F6 K1 Rb1 Si1 (P4/nmm) | r²SCAN | atomic volume: 15 Å3/atom
Ba1 Mg1 S4 Si1 (I222) | r2SCAN+rVV10 | E_form: -1.6 eV per atom
Bi2 Cl1 Gd1 O4 (P4/mmm) | r2SCAN+rVV10 | maximum magnetic moment on an individual atom: 6.89 Bohr magnetons | Js: 0.00 T | E(lowest non-FM order) − E(FM): -1 meV per magnetic atom
Cs1 Mo3 Se3 (P6_3/m) | HSE | calculated bandgap: 0.0 eV
Na3I2Cl (P-3m1) | r2SCAN+rVV10 | density ρ: 3.44 g/cm3 | energy above the convex hull of competing phases: 30 meV per atom | E_coh: 2.94 eV per atom
LiNiCuAs (P4/nmm) | GGA-PBE | total magnetic moment per atom: 0.0 μ_B/atom
Rb2ZnCrF6 (P4/mmm) | r2SCAN+U | maximum magnetic moment on an individual atom: 3.19 Bohr magnetons | Js: 0.00 T | E(lowest non-FM order) − E(FM): -2.5 meV per magnetic atom
Ga1 Mn1 Os2 (Fm-3m) | r²SCAN | total magnetic moment per atom: 0.0 μ_B/atom
Co1 K2 Te2 (Ibam) | r2SCAN+rVV10 | total magnetic moment per atom: 0.0 μ_B/atom
DyPtCuGe2 (I-4m2) | GGA-PBE | density ρ: 10.51 g/cm3 | energy above the convex hull of competing phases: 25 meV per atom | Fermi-level density of states: 0.35 per eV per atom
Bi1 Lu2 O2 (I4/mmm) | r²SCAN | energy above the convex hull of competing phases: -51 meV per atom
Be1 P2 Sc3 Zr3 (P-62m) | r²SCAN | maximum magnetic moment on an individual atom: 0.19 Bohr magnetons | Js: 0.15 T | magnitude of the spin polarisation of the Fermi-level density of states: 23 % | E(lowest non-FM order) − E(FM): 7 meV per magnetic atom
SrGeP2 (I-4m2) | r²SCAN | total magnetic moment per atom: 0.0 μ_B/atom
Br2 Pb1 (P-3m1) | HSEsol | E_form: -1.0 eV per atom; vs measured: Br2 Pb1 (orthorhombic, Pnma): formation enthalpy -278.7 kJ/mol, or -0.9628 eV/atom (298 K)
Cs1 F6 P1 (R-3) | GW (G₀W₀@r2SCAN) | calculated bandgap: 13.2 eV
Ca2 Cd1 P2 (Cmc2_1) | an optimally tuned hybrid with spin-orbit coupling | calculated bandgap: 2.1 eV; vs measured: optical gap 1.98 eV (at an unstated temperature, by optical measurements)
MgPd9TlPb (I4mm) | r²SCAN | E_form: -0.3 eV per atom
Br2 Cl2 Mg1 Rb2 (I4/mmm) | the RPA on the volume (on PBEsol's orbitals) | volume in the random-phase approximation: 29.87 Å3/atom
CoRh2O4 (Fd-3m) | r²SCAN | atomic volume: 11 Å3/atom
Cr1 Fe1 O7 P1 (P1) | r2SCAN+U | atomic volume: 13 Å3/atom
Br1 I1 Zn1 (Pna2_1) | HSEsol | E_form: -0.9 eV per atom
TlAuCl2 (I4/mcm) | HSE06 under pressure (with r2SCAN's cells and pressures) | HSE06 band gap volume deformation potential: 5.52 eV | HSE06 volume deformation potential of the minimum direct band gap: 5.52 eV
Ba2 O9 Ra2 Ta2 (P-3m1) | HSE | calculated bandgap: 4.8 eV
CaCoO(AsO4) (P-1), no spin | r²SCAN | density ρ: 4.73 g/cm3 | E_coh: 4.84 eV per atom
O2 S1 (Aea2) | HSE | calculated minimum vertical gap between the valence and conduction bands: 4.91 eV
Ba1 Cl3 O3 Re1 (P2_1) | r2SCAN+rVV10 | E_form: -2.0 eV per atom
Br1 F5 Ru1 Tl1 (P2_1/m) | r2SCAN+rVV10 | total magnetic moment per atom: 0.0 μ_B/atom
Ge2 Na1 Ru2 (I4/mmm) | r²SCAN | E_form: -0.2 eV per atom
I2 Sn1 (Pnma) | HSE | calculated bandgap: 2.6 eV; vs measured: I2 Sn1 (C2/m): band gap 2.4 eV
Br4 In2 Zn1 (P4_2/mcm) | r2SCAN+rVV10 | density ρ: 4.71 g/cm3 | energy above the convex hull of competing phases: 38 meV per atom | E_coh: 2.66 eV per atom
antiperovskite Ca3PN (Pnma) | r2SCANh | total magnetic moment per atom: 0.0 μ_B/atom
Br2 O1 V1 (Imm2) | r2SCAN+U+rVV10 | degree of spin polarisation of a current flowing in the best direction: 0.0 % | largest altermagnetic splitting between spin-up and spin-down bands: 0.00 eV | average AM spin splitting: 0.000 eV